DFT results

Y2O5C in Cmcm, #63; HSE06; calculated electronic band gap: 6.01 eV
ReGa in P63/mmc; r²SCAN; calculated electronic band gap: 0.00 eV
NbLi3O4 in Pmmn, #59; HSE06; calculated electronic band gap: 5.03 eV
GaSnO4B in Pnma, #62; r²SCAN; calculated electronic band gap: 3.43 eV
SnTi4N3 in P63/mmc, #194; r²SCAN; calculated electronic band gap: 0.00 eV
CaGeP2S6 in P21, #4; r²SCAN; calculated electronic band gap: 2.55 eV
MgCd(SCN)4 in Pc; DD-r2SCANH with spin-orbit coupling; calculated electronic band gap: 6.98 eV
NaCu2O3 in Pmmn; r²SCAN; calculated electronic band gap: 0.00 eV
Tl2O in P-3m1, #164; HSE06+D3; calculated electronic band gap: 0.70 eV
LuCuS2 in P3m1; HSE06; calculated electronic band gap: 2.41 eV
GaNaCs2As2 in Ibam, #72; HSE06; calculated electronic band gap: 1.78 eV
CaBiO2I in I4mm; DD-r2SCANH with spin-orbit coupling; calculated electronic band gap: 3.13 eV
MoRe2B4C in P3m1; r²SCAN; calculated electronic band gap: 0.00 eV
NaSbSe2 in R-3m; G0W0 with spin-orbit coupling; calculated electronic band gap: 1.20 eV; vs lab value: NaSbSe2 (Fm-3m): band gap 1.3 eV (298 K, approximate)
NaCdP in Pnma; HSE06+D3; calculated electronic band gap: 1.13 eV
ZrCs2SCl4 in P4mm, #99; HSE06; calculated electronic band gap: 3.47 eV
MoScAs in Pnma, #62; r²SCAN; calculated electronic band gap: 0.00 eV
MgCs3H5 in I4/mcm, #140; HSE06; calculated electronic band gap: 3.47 eV
KAuCd4As2 in R-3m; GGA-PBE; calculated electronic band gap: 0.00 eV
La2Ba2Sb3 in I213, #199; r²SCAN; calculated electronic band gap: 0.00 eV
NbTe in Fm-3m, #225; GGA-PBEsol; calculated electronic band gap: 0.00 eV
ZrCu2Cl6 in P-3, #147; r2SCAN+D4; calculated electronic band gap: 1.75 eV
AlLiO2 in I-42d, #122; HSE06; calculated electronic band gap: 6.96 eV
GaSr2SbO6 in R-3, #148; HSE06; calculated electronic band gap: 3.34 eV; vs lab value: GaSr2SbO6 (B-site ordered tetragonal double perovskite, I4/m): band gap 3.83 eV (powder, 300 K, diffuse reflectance)
Bi2SrPo4 in R-3m, #166; r²SCAN; calculated electronic band gap: 0.35 eV
CoLi2As in P4/nmm, #129; r²SCAN; calculated electronic band gap: 0.00 eV
Ta3SeBr7 in P3m1, #156; HSE06; calculated electronic band gap: 1.52 eV
W2AgK3O8 in C2/c, #15; HSE06; calculated electronic band gap: 4.95 eV
MoHf2Li10N8 in P21/m, #11; DD-r2SCANH with spin-orbit coupling; calculated electronic band gap: 3.65 eV
K2Na2SrP2 in R-3m; HSE06; calculated electronic band gap: 1.50 eV
ScHgCsS3 in Cmcm, #63; r2SCAN+rVV10; calculated electronic band gap: 2.25 eV
LiGe2N3 in Cmc21, #36; HSE06; calculated electronic band gap: 4.43 eV; vs lab value: band gap 4.16 eV